First-principles data

scheelite zirconium germanate by LDA => shear modulus of a randomly oriented polycrystal 98.3 GPa, effective isotropic Young modulus Y 260 GPa, isotropic Poisson ratio ν 0.320, stiffness matrix element C11 431 GPa, stiffness matrix element C12 187 GPa, stiffness matrix element C13 148 GPa
double perovskite Ba2MgWO6 in Fm-3m by HSE06, corrected for spin-orbit coupling => calculated direct gap E_g^dir 4.46 eV
half-Heusler MnNiSb in F-43m by PBEsol => spin magnetic moment μ_S on the manganese atom 3.53 μB, spin magnetic moment μ_S on the nickel atom 0.32 μB [experimental value: ordered moment 3.85 μB (for Mn, XMCD sum rules), ordered moment 0.19 μB (for Ni, at 15 K, by polarised neutron scattering)]
orthorhombic cobalt(II) orthosilicate in Pnma by PBE+U => volume per atom 11 Å³ per atom [experimental value: volume 10.56 Å³/atom (diffraction)]